Crystal; Space group; System; Theory; Remark; Result; measured
tetragonal As1 B1 Si2; I4̄2d, no. 122; (001) biaxial strain, ε∥ = +1.5%, ε⊥ = 0; PBE0; -; calculated smallest direct gap 1.302 eV; -
triclinic ordered CaAl₃.₅Ga₀.₅O₇; P1, no. 1; -; B1WC; doubtful: it includes the strain energy of another functional's geometry; energy of mixing from CaGa4O7 and CaAl4O7 in the C2/c structure 0.946 meV/atom; -
Zr2TaC2; C2/c; -; r²SCAN; -; mean distance from the Zr site to its 4 nearest neighbours 2.331 Å; -
trigonal ordered HfTa₁.₅Nb₀.₅C₃; P3̄m1, no. 164; -; HISS+SOC; -; density of states within about 0.4 eV of the Fermi level 0.225 states/eV per atom; -
TiTa2Mo6; P-31m; -; HSE12s+SOC; -; volume 16 Å³/atom; -
Mg4LaAg; P4/mmm; -; r2SCAN-L; -; volume 23 Å³/atom; -
hexagonal Mo1 Nb1 Pt6; P6̄m2, no. 187; -; DFT-LDA; doubtful: it includes the strain energy of another functional's geometry; energy of mixing from MoPt3 and NbPt3 in the P63/mmc structure -2.401 meV/atom; -
trigonal Au2 Cd2 Mg1 Y1; P3̄m1, no. 164; -; GGA-PBEsol; -; volume 21 Å³/atom; -
cristobalite-type BPO₄; I4̄, no. 82; at a pressure of 12 GPa; GGA-PBEsol; -; "shear modulus (Hill average) 71.82 GPa; Young's modulus (Hill average) 175.3 GPa; elastic constant C11 187.9 GPa; elastic constant C12 1.10 GPa; elastic constant C13 106.0 GPa"; -
orthorhombic Br3 Cl2 Nb1 Rb2 Se1; Fmm2, no. 42; -; GGA-PBEsol; doubtful; "mean electronic relative permittivity 4.188; long-wavelength refractive index (mean over directions) 2.046"; -
Be2Hg4TeSe5; Cm; -4.5% biaxial strain in the (001) plane; HSE; -; "longest distance from Te to its first shell of neighbours 2.748 Å; strain normal to the (001) plane 3.222 %"; -
rhombohedral Ga6 In1 Sb7; R3m, no. 160; -; GGA-PBEsol; without LO-TO splitting; top optical phonon 218 cm-1; -
Al3NPAs; Imm2; -2% biaxial strain in the (001) plane; r²SCAN; -; "longest distance from N to its first shell of neighbours 2.014 Å; strain normal to the (001) plane 2.342 %"; -
orthorhombic Cs1 P1 S3; Immm, no. 71; -; revPBE0; -; calculated band gap 3.9 eV; -
Ti2PtNiGe2; P-4m2; -; r²SCAN; -; "lowest optical phonon at the zone centre (negative if imaginary) 135.1 cm⁻¹; mean lattice thermal conductivity at 300 K 15.95 W/(m K); lattice thermal conductivity across the c axis at 300 K 17.08 W/(m K); lattice thermal conductivity along the c axis at 300 K 13.68 W/(m K); mean lattice thermal conductivity at 300 K with a single isotope of each element 16.87 W/(m K)"; -
cubic Al1 Co1 Mn1 Pt1; F4̄3m, no. 216; -; HSE; -; calculated band gap 0.0 eV; -
tetragonal Ba1 Bi1 Ca1 F1; P4/nmm, no. 129; -; PBEsol0; -; calculated smallest direct gap 2.360 eV; -
rhombohedral ordered Ge₀.₂Si₀.₈; R3̄m, no. 166; -; TASK; -; calculated smallest direct gap 2.043 eV; -
orthorhombic Ag1 In1 Sc1; Amm2, no. 38; -; SOGGA; -; volume 20 Å³/atom; -
tetragonal Ag1 Cu1 Zn4; P4/mmm, no. 123; -; DFT-LDA; -; volume 16 Å³/atom; -
monoclinic ordered Cs₀.₅Rb₀.₅BiS₂; C2, no. 5; -; r2SCAN+rVV10; -; calculated smallest direct gap 2.206 eV; -
rhombohedral Ag1 C1 N1 S1; R3m, no. 160; +1.5% strain along the [11̄00] axis, no transverse cell relaxation; DSH; -; calculated band gap 4.9 eV; Ag1 C1 N1 S1 (C2/c): band gap = 3.4 eV (powder, nanostructure, diffuse reflectance)
tetragonal ordered Sn₀.₂₅Si₀.₇₅; P4̄m2, no. 115; at a pressure of 0.5 GPa; HSE12; -; calculated band gap 0.9 eV; -
orthorhombic Br2 Cl2 Li2 Zn1; Cmm2, no. 35; -; SG4; -; "hole mass (harmonic mean over directions) 1.219 m_e; shear modulus (Hill average) 6.39 GPa; Young's modulus (Hill average) 16.67 GPa; highest zone-centre vibration of the computed cell 362.0 cm⁻¹; energy of mixing from Li2ZnBr4 and Li2ZnCl4 in the P-42m structure 0.201 meV/atom; Poisson's ratio (Hill average) 0.304"; -